We ran HSE06 on HfZrCl8 [C2] and found that its calculated VBM–CBM gap is 4.37 eV.
We ran HSE06 on Th4TiGe4MoN14 [P1] and found that its calculated VBM–CBM gap is 3.55 eV.
When TlAuGeTe3 [P4/mcc] is calculated with HSE06, the calculated VBM–CBM gap is 0.81 eV.
When ScIn17N18 (scandium indium nitride) [R3m] is calculated with r2SCAN+rVV10, the calculated VBM–CBM gap is 0.35 eV.
We ran HSE06 on (NO)(BF4) (nitrosyl tetrafluoroborate) [P2_12_12_1] and found that its calculated VBM–CBM gap is 5.22 eV.
We ran HSE06 on CaLaZnNbN4 [I-4] and found that its calculated VBM–CBM gap is 3.21 eV.
We ran HSE06 on AlGeO3 [C2/m] and found that its calculated VBM–CBM gap is 5.92 eV.
We ran HSE06 on BiCl3 (bismuth trichloride) [R-3c] and found that its calculated VBM–CBM gap is 2.96 eV.
When SrTaO2N [Cc] is calculated with r2SCANh, the calculated VBM–CBM gap is 2.33 eV. Experimentally, SrTaO2N (alloy, I4/mcm) has a band gap of 2.2 eV.
We ran HSE06 on ZnGa2GeN4 [Pmn2_1] and found that its calculated VBM–CBM gap is 3.24 eV. Measurements on ZnGa2GeN4 (alloy, P63mc) find a band gap of 3.02 eV.
When NaLiZn4In2Te8 [P-4] is calculated with HSE06, the calculated VBM–CBM gap is 1.65 eV.
When α-aluminium arsenate is calculated with HSE06, the calculated VBM–CBM gap is 6.28 eV.
When TeS2 [P-3m1] is calculated with HSE06, the calculated VBM–CBM gap is 0.62 eV.
We ran HSE06 on cristobalite-like boron phosphate and found that its calculated VBM–CBM gap is 9.60 eV.
We ran HSE06 on Zn2ZrMo4N8 (zinc zirconium molybdenum nitride) [P2/c] and found that its calculated VBM–CBM gap is 1.00 eV.
We ran HSE06 on SrTa2O6 [Pnma] and found that its calculated VBM–CBM gap is 4.86 eV. When SrTa2O6 (Pnma) is measured, the band gap is 4.4 eV (orthorhombic).
We ran r²SCAN on the Tb-Al compound Tb7Al [Fm-3m] (remark: 4f levels left out) and found that its calculated VBM–CBM gap is 0.00 eV.
We ran HSE06 on RbMgAlP2 (rubidium magnesium aluminum phosphide) [P2/m] and found that its calculated VBM–CBM gap is 2.04 eV.
When Sc2Si2O7 (scandium disilicate) [P2_1/c] is calculated with r2SCAN+rVV10, the calculated VBM–CBM gap is 4.65 eV.
We ran r²SCAN on Ag2ZnIn2S5 (silver zinc indium sulfide) [Cm] and found that its calculated VBM–CBM gap is 0.61 eV.
We ran r2SCAN+U on LaGd2AcCu2TiO10 [P2_1] and found that its calculated VBM–CBM gap is 1.52 eV.
When W2MoO9 (tungsten molybdenum oxide) [P2] is calculated with HSE06, the calculated VBM–CBM gap is 3.59 eV.
We ran HSEsol on AgSi2P3 [Cmc2_1] and found that its calculated VBM–CBM gap is 1.71 eV.
We ran r²SCAN on Cs2Te3 (cesium telluride) [Cmc2_1] and found that its calculated VBM–CBM gap is 0.80 eV.